{"formula": "IrYSi", "sg": "Pnma, orthorhombic", "xc": "DFT-PBEsol", "ΔEf [eV/atom]": -1.10}
{"formula": "Cu3Ca2O5", "sg": "Cmmm, orthorhombic", "case": "(1 0 0) slab, d_slab = 5.8 Å", "xc": "DFT (r2SCAN)", "DOS near EF (about ±0.2 eV) [states/eV per atom]": 0.360}
{"formula": "RuSe2", "sg": "C2/m, monoclinic", "case": "nanosheet, layer number N = 1", "xc": "r²SCAN+D3(BJ)", "IP [eV]": 5.07}
{"formula": "beta-InSe", "sg": "P63/mmc, hexagonal", "case": "rhodium-for-selenium substitution, 1/16 substitution", "experiment": "undoped InSe (P63/mmc): band gap 1.34 eV (single crystal, 17 K, optical absorption edge)", "xc": "hybrid DFT (HSE06)", "calculated widest band gap in the vicinity of the Fermi level [eV]": 0.864, "calculated E_gap (HOMO-LUMO) [eV]": 0.021, "total spin magnetic moment of the cell [μ_B]": 1, "largest atomic spin magnetic moment [μ_B]": 0.149}
{"formula": "NiTi3", "sg": "Cmcm, orthorhombic", "case": "(0 0 1) slab, d_slab = 6.1 Å", "xc": "DFT (r2SCAN)", "DOS near EF (about ±0.2 eV) [states/eV per atom]": 1.526}
{"formula": "Y2SiSe", "sg": "P4/mmm, tetragonal", "case": "neutral yttrium monovacancy (next to 2 Se and 4 Si), 32 atoms per supercell, pure elements as reference", "xc": "r²SCAN+SOC", "defect formation enthalpy ΔHf [eV]": 5.28}
{"formula": "Nb2B3", "sg": "Cmcm", "case": "Ni substituting for Nb (12-fold site), 12.5% Ni", "xc": "DFT-PBEsol", "DOS near EF (about ±0.4 eV) [states/eV per atom]": 0.293}
{"formula": "AgPd2Hf", "sg": "P4/mmm, tetragonal", "xc": "DFT (r2SCAN)", "calculated band gap [eV]": 0.00}
{"formula": "KCrS2", "sg": "P-3m1", "case": "(11-20) surface, 7.2 Å film", "xc": "TPSS", "remark": "doubtful: it includes the strain energy of another functional's geometry", "γ_surf [J m-2]": 0.55}
{"formula": "Y3GaS6", "sg": "Cmc21", "experiment": "band gap 2.88 eV (powder, optical absorption edge)", "xc": "hybrid DFT (HSE06)", "calculated widest band gap in the vicinity of the Fermi level [eV]": 3.091, "calculated E_gap (HOMO-LUMO) [eV]": 3.091}
{"formula": "AlInPAs", "sg": "Pmn21, orthorhombic", "case": "(1 0 0) slab, d_slab = 6.1 Å", "xc": "WC", "IP [eV]": 5.43}
{"formula": "RbKPtTe2", "sg": "Imm2", "case": "neutral Rb vacancy, 40-atom cell, from the pure elements", "xc": "DFT (r2SCAN)", "defect formation enthalpy ΔHf [eV]": 2.45}
{"formula": "BaRh2B2", "sg": "I4/mmm", "xc": "BLYP", "DOS near EF (about ±0.4 eV) [states/eV per atom]": 0.288}
{"formula": "Sn4AgRh2", "sg": "R-3m, rhombohedral", "xc": "DFT-PBEsol", "ΔEf [eV/atom]": -0.33}
{"formula": "W4C3", "sg": "R-3m", "case": "(11-20) surface, 7.5 Å film", "xc": "TM", "work function [eV]": 4.61}
{"formula": "ilmenite-type ZnGeO3", "sg": "R-3, rhombohedral", "case": "iron-for-germanium substitution, 1/8 substitution", "xc": "DD-r²SCANH", "remark": "doubtful: the run may have ended in a false, metastable or unconverged electronic or spin state", "calculated widest band gap in the vicinity of the Fermi level [eV]": 3.306, "calculated E_gap (HOMO-LUMO) [eV]": 0.000}
{"formula": "MnCuGa", "sg": "P-62m", "case": "(10-10) surface, 8.1 Å film", "xc": "vdW-DF-cx", "work function [eV]": 4.27}
{"formula": "Zr6PdSe2", "case": "(10-10) film, about 13 Å thick (on the ordered crystal's own axes), with Sn for the outermost Zr", "xc": "hybrid DFT (HSE06)", "DOS near EF (about ±0.2 eV) [states/eV per atom]": 0.384}
{"formula": "Ca2Cs4Cl4IBr3", "sg": "Amm2, orthorhombic", "xc": "hybrid DFT (HSE06)", "remark": "doubtful", "direction-averaged hole mass mh (harmonic mean) [m0]": 1.942}
{"formula": "MoZr2Ge2", "sg": "P4/mbm, tetragonal", "case": "(1 0 0) slab, d_slab = 6.8 Å", "xc": "HISS+SOC", "remark": "doubtful: it includes the strain energy of another functional's geometry", "γ_surf [J m-2]": 2.66}
{"formula": "NiPd3Co2", "sg": "P3m1, trigonal", "xc": "EAM (force field)", "V/N [Å³ per atom]": 13.2}
{"formula": "1T-HfS2", "sg": "P-3m1, trigonal", "experiment": "band gap 2.0 eV (1T layered)", "xc": "hybrid DFT (HSE06)", "calculated widest band gap in the vicinity of the Fermi level [eV]": 1.854, "calculated E_gap (HOMO-LUMO) [eV]": 1.854}
{"formula": "Ni3Cs2S4", "sg": "Fmmm, orthorhombic", "case": "neutral sulfur self-interstitial, 36-atom supercell", "xc": "RS-DDH", "calculated widest band gap in the vicinity of the Fermi level [eV]": 2.502, "calculated E_gap (HOMO-LUMO) [eV]": 2.502}
{"formula": "Ni2Mn", "sg": "I41/amd, tetragonal", "case": "(0 0 1) slab, d_slab = 10.8 Å", "xc": "r²SCAN+rVV10", "remark": "doubtful", "spin polarization P close to the Fermi level [%]": -61.10}
{"formula": "PtCaBa", "sg": "P4/nmm, tetragonal", "case": "(1 0 0) slab, d_slab = 4.7 Å", "xc": "HSE03", "remark": "doubtful", "DOS near EF (about ±0.2 eV) [states/eV per atom]": 0.575}
{"formula": "MnCoB2", "sg": "Pmc21", "case": "(010) surface, 7.9 Å film", "xc": "hybrid DFT (HSE06)", "remark": "doubtful: the cells may be in different spin or electronic states, so their differences needn't come from the stated change", "net spin moment [μB/atom]": 1.01}
{"formula": "FeCr3Mo2", "sg": "R-3m, rhombohedral", "case": "neutral carbon at an interstitial site, 24-atom supercell", "xc": "DFT-PBEsol", "DOS near EF (about ±0.4 eV) [states/eV per atom]": 1.118}
{"formula": "Au2Pd2Ti3Zr5", "sg": "Imm2, orthorhombic", "xc": "PET-OMat-S (machine-learned potential)", "B0 [GPa]": 118}
{"formula": "AuZr3Hf3Sb2", "sg": "P-62m, hexagonal", "case": "(10-10) slab, d_slab = 13.3 Å", "xc": "r²SCAN+SOC", "calculated band gap [eV]": 0.00}
{"formula": "Co2Ir2Ru", "case": "(0001)-oriented film, ~10 Å thick, indexed on the ordered crystal's axes, outermost Ir replaced by Rh", "xc": "PBEsol+SOC", "net spin moment [μB/atom]": 0.83}
{"formula": "Al4Ni4CoTi", "sg": "P1, triclinic", "xc": "hybrid DFT (HSE06)", "DOS near EF (about ±0.4 eV) [states/eV per atom]": 0.345}
{"formula": "Ti2ZrBa3O9", "sg": "P-3m1, trigonal", "case": "neutral antisite zirconium on the barium sublattice (site 2 of 2), 30-atom supercell", "xc": "DFT (r2SCAN)", "remark": "doubtful: the moment doesn't fit the electron count, so bands are partly filled on this k-mesh", "total spin magnetic moment of the cell [μ_B]": 1.823, "largest atomic spin magnetic moment [μ_B]": 0.909}